Calculated properties

When ordered Mg0.25Zn0.75Se0.5Te0.5 in P3m1 is calculated with r²SCAN+D3(BJ), the volume is 26.3 Å³/atom. We ran DFT (r2SCAN) on BaLuPd2Ga2 in P-3m1 and found that its resistivity from phonons at 300 K (in the basal plane) is 29.12 μΩ cm, its resistivity from phonons at 300 K (along c) is 127.6 μΩ cm, its electron-phonon coupling constant λ is 0.580 and its electrons' mean free path at 300 K is 4.017 nm. We ran PBEsol+D3 on γ-TeO2 in P212121 (-2.4% uniaxial strain along [100]) and found that its computed smallest direct gap is 3.043 eV. In experiments on unstrained TeO2 (alpha-TeO2 (paratellurite), P41212), the smallest direct gap is 3.79 eV (powder, diffuse reflectance spectroscopy). When 1T-platinum disulfide (+3.38% shear strain between [1-100] and [0001]) is calculated with r²SCAN+D3(BJ) (remark: without LO-TO splitting), the highest zone-center phonon is 346 cm-1. In experiments on PtS2 (P-3m1), the highest zone-centre phonon is 343 cm⁻¹ (film, Raman). We ran DFT-PBEsol on BeMg3Te3S in Cm and found that its lowest optical phonon at the zone centre (negative if imaginary) is 63.34 cm⁻¹, its mean electronic relative permittivity is 5.930 and its long-wavelength refractive index (mean over directions) is 2.435. We ran EV93 on MgAs2O6 in P-31m and found that its mean electronic relative permittivity is 3.465, its long-wavelength refractive index (mean over directions) is 1.861 and its birefringence (extraordinary less ordinary index) is -0.218. When ReFeCo in P3m1 is calculated with DFT (r2SCAN) (remark: doubtful; without LO-TO splitting), the highest zone-center phonon is 273 cm-1. We ran hybrid DFT (HSE06) on ordered Cd0.2Zn0.8O in R3m (+3% biaxial strain in the (0001) plane, other dimensions held) and found that its mean distance to the nearest neighbour is 2.016 Å, its shortest distance from O to its first shell of neighbours is 1.981 Å and its longest distance from O to its first shell of neighbours is 2.245 Å. When Nb3Ti3Ge2Si in P-62m is calculated with PET-OMat-S (machine-learned potential), the shear modulus (Hill average) is 84.84 GPa, the Young's modulus (Hill average) is 216.3 GPa, the elastic constant C11 is 275.6 GPa, the elastic constant C12 is 102.3 GPa, the elastic constant C13 is 117.4 GPa and the elastic constant C33 is 220.7 GPa. We ran MS1 on NiY2GeO6 in R-3 and found that its volume is 11.0 Å³/atom. When PTeSe in C2/m is calculated with PET-OMAD-S (machine-learned potential) (remark: without LO-TO splitting), the highest zone-center phonon is 338 cm-1. We ran hybrid DFT (HSE06) on Cd4Zn2SeS3Te2 in C2 (-3% biaxial strain in the (001) plane) and found that its lowest optical phonon at the zone centre (negative if imaginary) is 36.15 cm⁻¹. When chalcopyrite copper gallium telluride (+0.75% uniaxial strain along [001]) is calculated with hybrid DFT (HSE06) (remark: without LO-TO splitting), the highest zone-center phonon is 209 cm-1. We ran DFT-PBEsol on AlNb5 in Cmmm (at 7.5 GPa) and found that its density of states within about 0.2 eV of the Fermi level is 0.850 states/eV per atom. When Ti5Fe in P4/mmm is calculated with PBEsol+DMFT, the largest lasting moment of a d shell in the paramagnet is 0.294 μB, the largest instantaneous moment of a d shell is 1.698 μB and the mass enhancement of the quasiparticles is 1.250. When Li2BaSnO4 in I-42m (on the lattice of Li2BaGeO4) is calculated with DFT-PBEsol, the static dielectric constant is 9.4.